How well do first-principles methods describe HgS (P3121)?

Lattice constant c. Calculations give 9.767 Å with GGA-PBE, 9.508 Å with GGA-PBEsol and 9.6 Å with r²SCAN+D3(BJ). In the lab it is 9.495 Å (α (cinnabar), X-ray diffraction), 9.54 Å (cinnabar), 9.5 Å (cinnabar) and 9.52 Å (cinnabar type (B9)).

Band gap. Calculations give 0.00 eV with r²SCAN+D3(BJ), 0.00 eV with revPBE, 2.86 eV with HSE06, 0.00 eV with PBE+D3(BJ), 0.00 eV with BLYP, 0.00 eV with LDA, 0.00 eV with TPSS, 0.00 eV with rev-vdW-DF2, 0.00 eV with optB88-vdW, 0.00 eV with GGA-PBE, 0.00 eV with WC, 0.00 eV with r²SCAN, 0.00 eV with LAK and 0.00 eV with GGA-PBEsol. In the lab it is 2.1 eV (red HgS).

Volume. Calculations give 20.39 Å³/atom with PET-OMAD-S (machine-learned potential), 19.96 Å³/atom with LDA, 27.29 Å³/atom with HSE06, 22.65 Å³/atom with SevenNet-0 (machine-learned potential), 22.1 Å³/atom with SevenNet-l3i5 (machine-learned potential), 22.74 Å³/atom with BLYP, 21.03 Å³/atom with GGA-PBE, 23.36 Å³/atom with LAK, 21.05 Å³/atom with r²SCAN+D3(BJ), 21.97 Å³/atom with optB88-vdW, 21.33 Å³/atom with rev-vdW-DF2 and 20.59 Å³/atom with GGA-PBEsol. Measurements give 23.55 Å³/atom (diffraction).

Density. Calculations give 8.718 g/cm³ with GGA-PBE, 7.08 g/cm³ with HSE06, 9.38 g/cm³ with GGA-PBEsol and 9.177 g/cm³ with r²SCAN+D3(BJ). Measurements give 8.17 g/cm³ (red, hexagonal, 298 K), 8.1 g/cm³ (alpha, 298 K) and 8.09 g/cm³ (red, 298 K).

Lattice constant a. Calculations give 3.874 Å with GGA-PBEsol, 3.965 Å with GGA-PBE and 3.897 Å with r²SCAN+D3(BJ). In the lab it is 4.15 Å (cinnabar), 4.149 Å (cinnabar, 298 K, X-ray diffraction) and 4.14 Å (cinnabar).

Formation energy. Calculations give 0.029 eV/atom with SevenNet-l3i5 (machine-learned potential), -0.068 eV/atom with GGA-PBEsol, -0.111 eV/atom with rev-vdW-DF2, -0.422 eV/atom with GGA-PBE, -0.246 eV/atom with HSE06, -0.078 eV/atom with PET-OMAD-S (machine-learned potential) and -0.263 eV/atom with LDA. Measurements give -13.9 kcal/mol, or -0.3014 eV/atom (formation enthalpy, red, 298 K) and -58.2 kJ/mol, or -0.302 eV/atom (formation enthalpy, 298 K, red form).

Highest zone-center phonon (calculated without LO-TO splitting). Calculations give 223.7 cm⁻¹ with GGA-PBEsol. Experiment gives 342 cm⁻¹ (Raman and infrared spectroscopy) and 347.6 cm⁻¹ (cinnabar, powder, Raman spectroscopy).

Bulk modulus. Calculations give 67.02 GPa with GGA-PBEsol. Experiment gives 19.4 GPa (powder, high-pressure X-ray diffraction to 20 GPa).